DFT results

HSE06 run on ScPd7P2 (I4/mmm), cobalt incorporated on the palladium sublattice (10-fold site), substituted fraction x = 1/35 finished: DOS within ~0.4 eV of E_F = 0.278 states/eV per atom
r2SCAN run on CoPd2 (001) (Immm), film thickness 12.1 Å finished: workfunction = 4.38 eV
r2SCAN run on Sn3PbSSe2Te (I4/mmm) finished: volume = 28.6 Å^3/atom
optB88-vdW run on Li2O (P42/mnm) finished: volume = 9.9 Å^3/atom [measured: Li2O (Fm-3m): volume = 8.22 Å³/atom (diffraction)]
optB86b-vdW run on SnGe5Si2 (I-4), Al substituting for Sn, 1 in 5 (remark: doubtful: it includes the strain energy of another functional's geometry) finished: ΔE_sub = 0.03 eV
HSE06 run on TlBr2I (P63/mmc), S substituting for I, 1 in 8 (remark: doubtful: the run may have ended in a false, metastable or unconverged electronic or spin state) finished: calculated max. energy gap near E_F = 1.396 eV, calculated energy gap between occupied and unoccupied states = 0.681 eV
AM05 run on Nb2WMo4 (R3m), tin incorporated on the niobium sublattice (site 1 of 2), substituted fraction x = 1/8 (remark: doubtful: it includes the strain energy of another functional's geometry) finished: ΔE_sub = 0.98 eV
PBEsol run on orthorhombic perovskite ScAlO3, lithium incorporated on the aluminum sublattice, substituted fraction x = 1/8 (remark: doubtful: the moment doesn't fit the electron count, so bands are partly filled on this k-mesh) finished: net spin magnetic moment per cell = 1.264 μ_B, largest single-site spin moment (m_max) = 0.145 μ_B